[MACE-MPA-0 (machine-learned potential)] Zn2Mg3O5 in #166: lowest optical phonon at the zone centre (negative if imaginary) = 88.51 cm⁻¹
[GGA-PBE] Nb2C in #164, -1% biaxial strain parallel to (0001): lowest optical phonon at the zone centre (negative if imaginary) = 150.5 cm⁻¹
[PET-OMat-S (machine-learned potential)] Zn3In2 in R-3m: lowest optical phonon at the zone centre (negative if imaginary) = 43.33 cm⁻¹
[r2SCAN meta-GGA] Ga2Y in #191, uniaxially strained by +3% along [0001], zero transverse strain (remark: doubtful: the differences between the cells may be largely numerical noise or rounding): lowest optical phonon at the zone centre (negative if imaginary) = 55.57 cm⁻¹
[GGA-PBE] delta-WN in P-6m2, +2% biaxial strain in the (0001) plane: lowest optical phonon at the zone centre (negative if imaginary) = 424.1 cm⁻¹
[GGA-PBEsol] rutile GeO2, external pressure of 5 GPa: lowest optical phonon at the zone centre (negative if imaginary) = 142.8 cm⁻¹, mean electronic relative permittivity = 4.300, long-wavelength refractive index (mean over directions) = 2.074; vs expt.: GeO2 (P42/mnm) at ambient pressure: electronic permittivity 4.1 (in the basal plane); GeO2 (tetragonal, rutile, P42/mnm) at ambient pressure: refractive index 2.05
[r2SCAN meta-GGA] AlAgGe in #216: lowest optical phonon at the zone centre (negative if imaginary) = 105.0 cm⁻¹
[PET-OMat-S (machine-learned potential)] V2MnAuO7 in #5: lowest optical phonon at the zone centre (negative if imaginary) = 82.45 cm⁻¹
[MACE-MPA-0 (machine-learned potential)] ScNiAs in F-43m: lowest optical phonon at the zone centre (negative if imaginary) = 205.5 cm⁻¹
[MACE-MPA-0 (machine-learned potential)] SnRu2Sr3O9 in #123: lowest optical phonon at the zone centre (negative if imaginary) = 52.86 cm⁻¹
[GGA-PBEsol] AlInPAs in #160: lowest optical phonon at the zone centre (negative if imaginary) = 59.51 cm⁻¹
[MACE-MPA-0 (machine-learned potential)] Ag2Mg2CO in R3m: lowest optical phonon at the zone centre (negative if imaginary) = -117.2 cm⁻¹
[DFT-LDA] CuAu-type GaInP2: lowest optical phonon at the zone centre (negative if imaginary) = 77.36 cm⁻¹
[revPBE+D3(BJ)] wurtzite AlSb, uniaxially strained by -2.25% along [0001], zero transverse strain: lowest optical phonon at the zone centre (negative if imaginary) = 38.73 cm⁻¹
[rVV10] BN in #194, (0001)-plane biaxial strain: +1%, cell clamped out of plane: lowest optical phonon at the zone centre (negative if imaginary) = 35.83 cm⁻¹
[PET-OMAD-S (machine-learned potential)] ZrHfO4 in #115, [001] axis strained uniaxially by -0.5%: lowest optical phonon at the zone centre (negative if imaginary) = 102.1 cm⁻¹
[r2SCAN meta-GGA] trigonal NbLiO3: lowest optical phonon at the zone centre (negative if imaginary) = 156.2 cm⁻¹, mean electronic relative permittivity = 4.902, long-wavelength refractive index (mean over directions) = 2.214, birefringence (extraordinary less ordinary index) = -0.057; vs expt.: electronic permittivity 4.5 (single crystal, at 1060 nm, square of refractive index at 1.06 um), refractive index 2.29 (at 633 nm, zero field), size of the birefringence 0.09 (single crystal, at 589 nm)
[MACE-MPA-0 (machine-learned potential)] BiSbSe4 in #65: lowest optical phonon at the zone centre (negative if imaginary) = -48.48 cm⁻¹
[GGA-PBEsol] CdMgTe2 in #115, [001] axis strained uniaxially by -1.2%: lowest optical phonon at the zone centre (negative if imaginary) = 41.96 cm⁻¹
[GGA-PBEsol] GaAlN2 in P3m1, +2% uniaxial strain along [11-20], other dimensions held: lowest optical phonon at the zone centre (negative if imaginary) = 182.1 cm⁻¹, mean electronic relative permittivity = 5.195, long-wavelength refractive index (mean over directions) = 2.279; vs expt.: Al0.5Ga0.5N (alloy, P63mc): electronic permittivity 4.4 (film, in the basal plane, infrared ellipsometry)
[MACE-MPA-0 (machine-learned potential)] In3Zn2RhCe in #115: lowest optical phonon at the zone centre (negative if imaginary) = 64.03 cm⁻¹
[MACE-MPA-0 (machine-learned potential)] Tl3ClBr2 in #187: lowest optical phonon at the zone centre (negative if imaginary) = 16.78 cm⁻¹
[PBE+D3(BJ)] SnPbO2 in #99, [001] axis strained uniaxially by +1%: lowest optical phonon at the zone centre (negative if imaginary) = 96.77 cm⁻¹
[MACE-MPA-0 (machine-learned potential)] MoW in #65: lowest optical phonon at the zone centre (negative if imaginary) = 155.8 cm⁻¹
[PET-MAD-S 1.6 (machine-learned potential)] K2ClF in #123: lowest optical phonon at the zone centre (negative if imaginary) = -69.13 cm⁻¹
[PET-MAD-S 1.6+D3(BJ) (machine-learned potential)] Rb2TaNbS6 in Fm-3m: lowest optical phonon at the zone centre (negative if imaginary) = -88.13 cm⁻¹
[r2SCAN meta-GGA] Sc3C2F in #164: lowest optical phonon at the zone centre (negative if imaginary) = 90.67 cm⁻¹
[GGA-PBE] wurtzite LiF: lowest optical phonon at the zone centre (negative if imaginary) = 146.2 cm⁻¹, mean electronic relative permittivity = 1.843, long-wavelength refractive index (mean over directions) = 1.357, birefringence (extraordinary less ordinary index) = 0.004; vs expt.: LiF (Fm-3m): electronic permittivity 1.93 (low temperature), refractive index 1.36 (at 3500 nm)
[GGA-PBEsol] GeSb2SeTe3, freestanding sheet, +4% equibiaxial in-plane strain: lowest optical phonon at the zone centre (negative if imaginary) = 27.79 cm⁻¹
[GGA-PBEsol] CsKCl2 in R-3m, at 2 GPa: lowest optical phonon at the zone centre (negative if imaginary) = 81.71 cm⁻¹, mean electronic relative permittivity = 2.606, long-wavelength refractive index (mean over directions) = 1.614, birefringence (extraordinary less ordinary index) = 0.009
[PET-OMat-S (machine-learned potential)] delafossite ScCuO2 in #166: lowest optical phonon at the zone centre (negative if imaginary) = 130.6 cm⁻¹
[DFT-LDA] ZnTe in #181: lowest optical phonon at the zone centre (negative if imaginary) = 37.09 cm⁻¹